Simulation summary

At the PET-OMat-S (machine-learned potential) level, orthorhombic CoGeNiSi in Pmm2, no. 25 (+0.8% uniaxial strain along [001]) (remark: doubtful: it relaxed to a cell whose proportions differ from the given one's by over 8%) shows a cell volume per atom of 12.3 Å3/atom.
At the rev-vdW-DF2 level, a sheet of Bi2PCl2I shows a theoretical lowest direct band-gap energy E_dir of 1.349 eV.
At the DFT (LDA) level, monoclinic ordered Si0.5Ge2.5N4 in Pm, no. 6 shows a conduction-band effective mass of 0.32 m₀.
At the DFT-PBEsol level, orthorhombic O6PbSnTiZr in Imm2, no. 44 shows a hole conductivity effective mass (directional harmonic mean) of 0.547 m₀.
According to PET-MAD-S 1.6+D3(BJ) (machine-learned potential), Sb2SSeTe in R3m (-0.75% biaxial strain in the (0001) plane) has a cell volume per atom of 27.7 Å3/atom.
According to DFT (LDA), melonite (NiTe2) (+2% biaxial strain in the (0001) plane, other dimensions held) has a density of states within about 0.2 eV of the Fermi energy of 0.536 states/eV per atom, an avg. Fermi velocity v_F of 5.861 10⁵ m/s, an energy relative to the unstrained structure of 10.25 meV per atom and an average of the two in-plane principal stresses (tension taken as positive) of 3.540 GPa.
At the DFT-r2SCAN level, tetragonal Cu4Si4SrZr in P4mm, no. 99 shows a density of states within about 0.2 eV of the Fermi energy of 0.287 states/eV per atom.
At the PBE+D3(BJ) level, wurtzite TeZn in P63mc, no. 186 (+0.8% biaxial strain in the (0001) plane) shows a cell volume per atom of 28.3 Å3/atom. In the lab, unstrained TeZn (P63mc) shows a volume of 27.59 Å³/atom (diffraction).
According to rSCAN, trigonal C2Lu2Mg in P-3m1, no. 164 has a density of states within about 0.2 eV of the Fermi energy of 0.040 states/eV per atom.
According to SevenNet-l3i5 (machine-learned potential), trigonal Cd6S5Te in P3m1, no. 156 has a bulk modulus B_0 of 49 GPa.
According to DFT-PBEsol, monoclinic Si11Sn in Cm, no. 8 (+3% biaxial strain in the (001) plane, other dimensions held) has an energy relative to the unstrained structure of 22.77 meV per atom and an average of the two in-plane principal stresses (tension taken as positive) of 5.423 GPa.
According to DFT-PBEsol, tetragonal LaO6Sr2Ta in P4/mmm, no. 123 has a cell volume per atom of 15.9 Å3/atom.